First-principles data

B1 KI
functional: HSEsol
bulk elastic modulus: 12 GPa
expt.: bulk modulus 12 GPa (298 K)

pyrochlore Yb2Ti2O7
functional: MS2
bulk elastic modulus: 198 GPa
expt.: bulk modulus 219 GPa (high-pressure X-ray diffraction)

body-centered orthorhombic BeH2
functional: r2SCAN, Reuss's bound, as under hydrostatic pressure
bulk elastic modulus: 25 GPa

V (space group Im-3m)
functional: revPBE+D3
bulk elastic modulus: 207 GPa
expt.: bulk modulus 155.6 GPa (cubic, single crystal, 300 K, from single-crystal elastic constants)

cubic NdB6 (space group Pm-3m)
functional: HSE06
bulk elastic modulus: 183 GPa
expt.: bulk modulus 205 GPa (single crystal, 200 K, ultrasonic)

Eu (space group Im-3m)
functional: PBE
bulk elastic modulus: 14 GPa
expt.: Eu (bcc, Im-3m): bulk modulus 8.3 GPa (300 K)

rhombohedral LaAlO3
functional: optB88-vdW
bulk elastic modulus: 192 GPa
expt.: bulk modulus 190 GPa

goslarite (ZnSO4·7H2O)
functional: rev-vdW-DF2
bulk elastic modulus: 28 GPa

calcite CaCO3 (space group R-3c)
functional: revPBE, Reuss's bound, as under hydrostatic pressure
bulk elastic modulus: 64 GPa
expt.: bulk modulus 71 GPa (calcite)

cubic BaF2
functional: HSE06
bulk elastic modulus: 58 GPa
expt.: bulk modulus 56.4 GPa (single crystal, 298 K, from single-crystal elastic constants)

MnAl2O4 spinel (space group Fd-3m)
functional: HSEsol
bulk elastic modulus: 210 GPa
expt.: bulk modulus 200 GPa (single crystal, Brillouin scattering)

Nb4AlC3 (space group P63/mmc)
functional: BLYP
bulk elastic modulus: 196 GPa

tetragonal YNi2B2C (space group I4/mmm)
functional: rev-vdW-DF2
bulk elastic modulus: 190 GPa
expt.: bulk modulus 200 GPa (298 K, compression under pressure)

D024 TiNi3
functional: LDA
bulk elastic modulus: 237 GPa

Mn3Sn (space group P63/mmc)
functional: BLYP
bulk elastic modulus: 82 GPa
expt.: bulk modulus 64.5 GPa (hexagonal kagome, antiferromagnetic, single crystal, 300 K, resonant ultrasound spectroscopy)

rock-salt YbS (space group Fm-3m)
functional: HSE06+D3
bulk elastic modulus: 65 GPa
expt.: bulk modulus 72 GPa (298 K)

rhombohedral RbTi2(PO4)3 (space group R-3c)
functional: r2SCAN+D3, Reuss's bound, as under hydrostatic pressure
bulk elastic modulus: 124 GPa
expt.: bulk modulus 104 GPa (R-3c, single crystal, high-pressure single-crystal XRD)

epsilon-FeSi
functional: HSE06+D3
bulk elastic modulus: 181 GPa
expt.: bulk modulus 178 GPa (X-ray diffraction in a diamond anvil cell)

rhombohedral Bi (space group R-3m)
functional: r2SCANh
bulk elastic modulus: 29 GPa
expt.: bulk modulus 32.5 GPa (trigonal, single crystal, 300 K, Reuss value derived from single-crystal elastic constants)

perovskite KTaO3
functional: AM05
bulk elastic modulus: 200 GPa
expt.: bulk modulus 235 GPa (cubic perovskite, adiabatic)

rock-salt KCl (space group Fm-3m)
functional: r2SCAN+D4
bulk elastic modulus: 20 GPa
expt.: bulk modulus 17.4 GPa (rocksalt, 293 K)

triclinic CuWO4
functional: r2SCAN, Reuss's bound, as under hydrostatic pressure
bulk elastic modulus: 87 GPa
expt.: bulk modulus 139 GPa

orthorhombic CuSe3Br (space group Pmna)
functional: RPBE, Reuss's bound, as under hydrostatic pressure
remark: it relaxed far from the starting structure
bulk elastic modulus: 9 GPa

diaspore (AlO(OH)) (space group Pnma)
functional: r2SCAN+D3
bulk elastic modulus: 161 GPa
expt.: bulk modulus 145.3 GPa (ultrasonics by Haussühl)